First-principles data

r²SCAN run on monoclinic Na3YCl6 finished: shear modulus = 10.8 GPa, Young's modulus = 28 GPa
r2SCAN+U run on spinel MnO2 finished: bulk modulus = 112 GPa; vs lab value: MnO2 (pyrolusite, P42/mnm): bulk modulus = 260 GPa (isothermal)
r2SCAN+rVV10 run on CdPdF6 [R-3] finished: volume = 13.0 Å³/atom; vs lab value: volume = 13.40 Å³/atom (diffraction)
r²SCAN run on Bi1 Cu2 O4 Tl1 [Imm2] finished: net magnetic moment = 0.00 μB/atom
r²SCAN run on NaFeAlH6 [F-43m] finished: density = 2.46 g/cm³, cohesive energy = 2.59 eV/atom
PBEsol+DMFT at 600 K run on Na2FeO3 [C2], double counting: following, kelvin: 600 finished: magnetic ions' share of the states at the poorer edge of the gap by DMFT, taken as 0 if there is no gap or a wide band sets it = 3 %
r2SCAN+rVV10 run on Ba1 Mg1 Se2 [R-3m] finished: density = 4.83 g/cm³, energy above competing phases = 116 meV/atom, cohesive energy = 4.19 eV/atom
r²SCAN run on Mn5 N3 [I4/mmm] finished: largest atomic moment = 3.39 μB, magnetisation = 0.00 T, size of the spin polarisation at Fermi level = 0.0 %, lead of parallel spins over the best other order = -207 meV per magnetic atom